First-principles data

Calculations on ScTiIn (Cmcm) with DFT-PBEsol yield a net magnetic moment of 0.58 μB per atom.
Experiment gives Cu2O (cuprite, Pn-3m) at ambient pressure a band gap of 2.17 eV. With DFT-r2SCAN, we obtain for cuprite Cu$_{2}$O (pressure: 8 GPa) a calculated band gap of 0.93 eV.
Calculations on CaAg$_{2}$SiS$_{3}$Se (P1, #1) with PET-OMAD-S (machine-learned potential) yield a volume of 21.2 Å³ per atom.
Calculations on Na$_{2}$SnTeO$_{6}$ (R3, #146) with DFT-PBEsol (remark: without LO-TO splitting) yield a highest zone-center phonon frequency of 651 cm⁻¹.
In the lab, unstrained ScBa2TaO6 (Fm-3m) shows a band gap of 4.66 eV (powder, diffuse reflectance). With TASK, we obtain for ScBa$_{2}$TaO$_{6}$ (Amm2, #38) (in the ScPb$_{2}$TaO$_{6}$ lattice) a calculated smallest direct gap of 2.569 eV.
Calculations on Mg$_{4}$Cd$_{2}$TeSe$_{5}$ (P1, #1) (uniaxially strained by +1% along [001]) with DFT-r2SCAN yield a lowest optical phonon at the zone centre (negative if imaginary) of 42.88 cm⁻¹, a mean electronic relative permittivity of 5.000 and a long-wavelength refractive index (mean over directions) of 2.236.
With r2SCAN+rVV10, we obtain for LiScSnPbO$_{6}$ (R3, #146) a mean electron effective mass of 0.45 electron masses.
With DFT (LDA), we obtain for In$_{2}$Al$_{2}$P$_{3}$As (P-4m2, #115) a calculated band gap of 1.06 eV.